How well do first-principles methods describe corundum-type Mg4Ta2O9 (P-3c1)?

### Lattice constant c
| source | value | notes |
|---|---|---|
| DFT (LDA) | 13.86 Å | calculated |
| r2SCAN+D3 | 13.97 Å | calculated |
| BLYP | 14.31 Å | calculated |
| PBE0 | 14.03 Å | calculated |
| AM05 | 14.05 Å | calculated |
| SCAN | 13.97 Å | calculated |
| DFT-PBEsol | 14.01 Å | calculated |
| B3LYP | 14.15 Å | calculated |
| DFT-PBE | 14.17 Å | calculated |
| HSE06+D3 | 13.89 Å | calculated |
| r2SCAN+rVV10 | 13.98 Å | calculated |
| optB86b-vdW | 14.07 Å | calculated |
| DFT (r2SCAN) | 14.03 Å | calculated |
| hybrid DFT (HSE06) | 14.03 Å | calculated |
| measured | 14.043 Å | - |
| measured | 14.035 Å | single crystal, single-crystal X-ray diffraction |

### Highest zone-center phonon (calculated without LO-TO splitting)
| source | value | notes |
|---|---|---|
| revPBE+D3 | 803 cm⁻¹ | calculated |
| PBE+D3 | 800 cm⁻¹ | calculated |
| rev-vdW-DF2 | 799 cm⁻¹ | calculated |
| PBEsol, harmonic, on the crystal relaxed again in that | 801 cm⁻¹ | calculated |
| DFT-PBE | 786 cm⁻¹ | calculated |
| optB88-vdW | 799 cm⁻¹ | calculated |
| hybrid DFT (HSE06) | 830 cm⁻¹ | calculated |
| DFT-PBEsol | 801 cm⁻¹ | calculated |
| DFT (r2SCAN) | 818 cm⁻¹ | calculated |
| r2SCAN+D4 | 822 cm⁻¹ | calculated |
| PET-OMAD, harmonic, on a structure that the potential relaxed and DFT didn't | 803 cm⁻¹ | calculated |
| rVV10 | 786 cm⁻¹ | calculated |
| HSEsol | 840 cm⁻¹ | calculated |
| DFT (LDA) | 819 cm⁻¹ | calculated |
| measured | 823 cm⁻¹ | powder, 84 K, Raman scattering |

### Static dielectric constant
| source | value | notes |
|---|---|---|
| BLYP | 13.8 | calculated |
| B3LYP | 12.7 | calculated |
| HSE06+D3 | 11.3 | calculated |
| DFT-PBEsol | 12.21 | calculated |
| r2SCANh | 11.7 | calculated |
| revPBE | 13.8 | calculated |
| DFT (r2SCAN) | 11.9 | calculated |
| PBE+D3 | 12.5 | calculated |
| DFT-PBE | 13.3 | calculated |
| PBE0 | 12 | calculated |
| DFT (LDA) | 12 | calculated |
| r2SCAN+rVV10 | 11.7 | calculated |
| r2SCAN+D4 | 11.8 | calculated |
| hybrid DFT (HSE06) | 12.1 | calculated |
| measured | 11.5 | ceramic, at microwave frequency |
| measured | 14 | ceramic, at microwave frequency |